ordered AlP0.75As0.25 [I-42m, No. 121], biaxial ε_∥ = +1%, (001) plane / PBEsol / lattice constant a 5.578 Å / unit-cell parameter c 10.93 Å / ρ_calc 2.695 g/cm³ / mean nearest-neighbour distance 2.387 Å / minimum first-shell coordination distance d_min of P 2.375 Å / longest P bond length in the first coordination shell 2.385 Å
YBi2O4Cl [P4/mmm, No. 123], under uniaxial strain of +2.25% in the [001] direction / PBE / lattice constant a 3.887 Å / unit-cell parameter c 9.289 Å / ρ_calc 7.173 g/cm³ / mean nearest-neighbour distance 2.421 Å / minimum first-shell coordination distance d_min of Bi 2.251 Å / longest Bi bond length in the first coordination shell 2.251 Å [expt.: unstrained YBi2O4Cl (P4/mmm): a = 3.85, c = 8.884 Å (synchrotron powder XRD)]
ordered Sr3Si0.5Ge0.5O [Pmma, No. 51], biaxial ε_∥ = +1.6%, (001) plane / PBE / lattice constant a 10.34 Å / b-axis length 7.279 Å / unit-cell parameter c 7.142 Å / ρ_calc 4.069 g/cm³ / mean nearest-neighbour distance 2.705 Å / minimum first-shell coordination distance d_min of Ge 3.170 Å
Ti-Ta-Mo compound TiTaMo4 [P2/m, No. 10], biaxial ε_∥ = +1.5%, (001) plane / r2SCAN / lattice constant a 2.849 Å / b-axis length 4.521 Å / unit-cell parameter c 7.598 Å / ρ_calc 10.40 g/cm³ / mean nearest-neighbour distance 2.687 Å / minimum first-shell coordination distance d_min of Ti 2.706 Å
Co-Pt-Pd compound Co2PtPd [Cmmm, No. 65] / PBE / lattice constant a 5.361 Å / b-axis length 7.456 Å / unit-cell parameter c 2.679 Å / ρ_calc 13.01 g/cm³ / mean nearest-neighbour distance 2.658 Å
yttrium hafnium titanium oxide Y2HfTiO7 [Cm, No. 8], biaxial ε_∥ = +0.5%, (100) plane / PBEsol / lattice constant a 6.718 Å / b-axis length 9.440 Å / unit-cell parameter c 5.408 Å / ρ_calc 5.085 g/cm³ / mean nearest-neighbour distance 1.942 Å / minimum first-shell coordination distance d_min of Hf 1.952 Å
Ti-Mo compound TiMo [Cmmm, No. 65], at a pressure of 16 GPa / PBE / lattice constant a 3.088 Å / b-axis length 4.553 Å / unit-cell parameter c 4.195 Å / ρ_calc 8.098 g/cm³ / mean nearest-neighbour distance 2.604 Å / minimum first-shell coordination distance d_min of Ti 2.604 Å
zirconium tantalum carbide ZrTaC2 [R-3m, No. 166] / LDA / lattice constant a 3.196 Å / unit-cell parameter c 15.74 Å / ρ_calc 10.60 g/cm³ / mean nearest-neighbour distance 2.244 Å / minimum first-shell coordination distance d_min of Ta 2.223 Å / longest Ta bond length in the first coordination shell 2.223 Å
LaPd2As2 [I4/mmm], +1.5% biaxial strain in the (001) plane / r2SCAN / lattice constant a 4.394 Å / unit-cell parameter c 10.27 Å / ρ_calc 8.404 g/cm³ / mean nearest-neighbour distance 2.697 Å / minimum first-shell coordination distance d_min of As 2.509 Å / longest As bond length in the first coordination shell 2.559 Å
ordered W0.5Mo0.5N [P3m1, No. 156], biaxial ε_∥ = +1%, (0001) plane / PBE / lattice constant a 5.790 Å / unit-cell parameter c 5.687 Å / ρ_calc 12.38 g/cm³ / mean nearest-neighbour distance 2.166 Å / minimum first-shell coordination distance d_min of N 2.146 Å / longest N bond length in the first coordination shell 2.246 Å
Fe-Co-Ni compound Fe7Co4Ni3 [P4/mmm, No. 123], under uniaxial strain of -0.75% in the [001] direction / PBEsol / lattice constant a 2.863 Å / unit-cell parameter c 18.76 Å / ρ_calc 8.666 g/cm³ / mean nearest-neighbour distance 2.425 Å / minimum first-shell coordination distance d_min of Ni 2.428 Å / longest Ni bond length in the first coordination shell 2.863 Å
aluminum nitride (AlN) / PBE / lattice constant a 3.129 Å / unit-cell parameter c 5.016 Å / ρ_calc 3.201 g/cm³ / mean nearest-neighbour distance 1.902 Å / shortest interatomic distance involving Al 1.902 Å [expt.: a = 3.11, c = 4.98 Å (wurtzite, 298 K, ultrafine powder, X-ray diffraction), density 3.26 g/cm³ (hexagonal, theoretical)]
TaNbW5Mo [R3m], -0.8% biaxial strain in the (0001) plane / r2SCAN / lattice constant a 4.489 Å / unit-cell parameter c 22.31 Å / ρ_calc 16.49 g/cm³ / mean nearest-neighbour distance 2.743 Å / minimum first-shell coordination distance d_min of Nb 2.751 Å / longest Nb bond length in the first coordination shell 2.838 Å
Ta-W compound TaW2 [I4/mmm, No. 139] / PBEsol / lattice constant a 3.183 Å / unit-cell parameter c 9.597 Å / ρ_calc 18.74 g/cm³ / mean nearest-neighbour distance 2.742 Å
Mg3Zn5S7Se [P3m1], -1% biaxial strain in the (11-20) plane / PBEsol / lattice constant a 3.866 Å / unit-cell parameter c 25.23 Å / ρ_calc 3.542 g/cm³ / mean nearest-neighbour distance 2.346 Å / minimum first-shell coordination distance d_min of Mg 2.394 Å / longest Mg bond length in the first coordination shell 2.437 Å
ordered Sn0.25Ge0.75S [Pm, No. 6] / PBEsol / lattice constant a 3.903 Å / b-axis length 7.699 Å / unit-cell parameter c 5.509 Å / ρ_calc 4.665 g/cm³ / mean nearest-neighbour distance 2.555 Å / angle β between the conventional lattice vectors a and c 91.60 °
manganese phosphorus triselenide (MnPSe3) [R-3, No. 148] / rev-vdW-DF2 / lattice constant a 6.342 Å / unit-cell parameter c 19.72 Å / ρ_calc 4.681 g/cm³ / mean nearest-neighbour distance 2.319 Å / minimum first-shell coordination distance d_min of P 2.227 Å / longest P bond length in the first coordination shell 2.236 Å [expt.: a = 6.387, c = 19.996 Å (rhombohedral layered van der Waals, hexagonal setting, diffraction)]
manganese iron oxide Mn3Fe2O6 [P1, No. 1] / PBE+U / lattice constant a 5.234 Å / b-axis length 6.028 Å / unit-cell parameter c 8.221 Å
LiBiHfTiO6 [F-43m, No. 216] / r2SCAN / lattice constant a 7.917 Å / ρ_calc 7.206 g/cm³ / mean nearest-neighbour distance 2.113 Å / minimum first-shell coordination distance d_min of Hf 2.029 Å / longest Hf bond length in the first coordination shell 2.029 Å
CaGa2 [P6/mmm] / PBEsol (remark: doubtful) / lattice constant a 4.330 Å / unit-cell parameter c 3.944 Å [expt.: a = 4.323, c = 4.323 Å (AlB2 type)]
scandium vanadium thallium carbide Sc3V3Tl2C2 [P-4m2, No. 115] / PBE / lattice constant a 4.345 Å / unit-cell parameter c 8.572 Å / ρ_calc 7.393 g/cm³ / mean nearest-neighbour distance 2.308 Å
brookite (titania), biaxial ε_∥ = -4.5%, (001) plane / PBE / lattice constant a 4.945 Å / b-axis length 8.847 Å / unit-cell parameter c 5.758 Å / ρ_calc 4.211 g/cm³ / mean nearest-neighbour distance 1.862 Å / minimum first-shell coordination distance d_min of Ti 1.854 Å [expt.: TiO2 (Pbca): a = 5.138 Å (single crystal, 298 K, single-crystal X-ray diffraction, on the paper's own axes); unstrained TiO2 (brookite, Pbca): density 4130 kg/m³ (calculated from lattice parameters)]
ZrFeH2 [Cmmm] / PBEsol / lattice constant a 6.362 Å / b-axis length 7.317 Å / unit-cell parameter c 2.945 Å / ρ_calc 7.223 g/cm³ / mean nearest-neighbour distance 1.922 Å
δ-tungsten mononitride, under uniaxial strain of -1.6% in the [1-100] direction / PBE / lattice constant a 2.839 Å / unit-cell parameter c 2.924 Å / ρ_calc 15.96 g/cm³ / mean nearest-neighbour distance 2.195 Å / minimum first-shell coordination distance d_min of W 2.195 Å / longest W bond length in the first coordination shell 2.206 Å [expt.: WN (hexagonal, WC type (Bh), P-6m2): a = 2.893, c = 2.826 Å (possibly oxygen-containing); unstrained WN (hexagonal, P-6m2): density 15940 kg/m³]